r²SCAN+rVV10 predicts that CsLuF4 in P4/mbm has a magnetic moment of 0.00 Bohr magnetons per atom.
r²SCAN+rVV10 predicts that NbBeBr6 in P1 has a theoretical density of 4.49 g/cc, an energy relative to competing phases of 88 meV atom⁻¹ and a crystal binding energy relative to isolated atoms of 3.44 eV/atom.
Experimentally, Th2N2Te (I4/mmm) has a volume of 21.81 Å³/atom (diffraction). HSE06 hybrid DFT gives Th2N2Te in I4/mmm a cell volume per atom of 21.9 Å³ per atom.
r²SCAN+rVV10 gives Zn2AgCs3As3 in P-62m a cell volume per atom of 30.6 Å³ per atom.
r2SCAN meta-GGA predicts that Lu2NbO6H in Pc has a cell volume per atom of 11.4 Å³ per atom.
r2SCAN meta-GGA predicts that CaGaN in P4/nmm has a modulus of elasticity in shear of 57 GPa and an E of 139 GPa.
r²SCAN+rVV10 gives InOCl (indium oxychloride) in Pmmn a magnetic moment of 0.00 Bohr magnetons per atom.
r2SCAN meta-GGA gives Hf4Lu2O11 in Cm a theoretical density of 10.19 g/cc, an energy relative to competing phases of 34 meV atom⁻¹ and a crystal binding energy relative to isolated atoms of 7.64 eV/atom.
r2SCAN meta-GGA gives Sr2GeS4 in P21 a formation enthalpy of -1.59 eV/atom.
r2SCAN meta-GGA predicts that KFeCr4Se8 in F-43m has a maximum magnetic moment on an individual atom of 3.66 Bohr magnetons, a magnetization of 0.25 T and an energy change from FM to the most stable non-FM ordering of -57 meV per magnetic atom.
r2SCAN meta-GGA gives Sn3Rh4Li2 in R-3m a theoretical density of 8.82 g/cc, an energy relative to competing phases of 44 meV atom⁻¹, a crystal binding energy relative to isolated atoms of 4.36 eV/atom and a DOS at E_F of 0.52 per eV per atom.
HSE06 hybrid DFT gives Cr2La2O3Se2 in I4/mmm a computed energy gap of 1.61 eV.
r²SCAN+rVV10 predicts that Sr9Cs2Te9 in I4/mmm has a cell volume per atom of 43.2 Å³ per atom.
In the lab, Mn2CaO4 (marokite, Pbcm) shows a density of 4.64 g/cm³ (single crystal). r²SCAN+U gives Mn2CaO4 in Fddd a theoretical density of 4.30 g/cc.
HSE06 hybrid DFT gives KNa(BF4)2 in R-3 a cell volume per atom of 13.8 Å³ per atom.
r²SCAN with independent particles and HSE06's gap gives Mo2TlCs3O8 in P-3m1 (gap: HSE06, wavelength: 589, thickness: 500) a high-frequency dielectric constant ε_∞ in the independent-particle approximation of 3.33.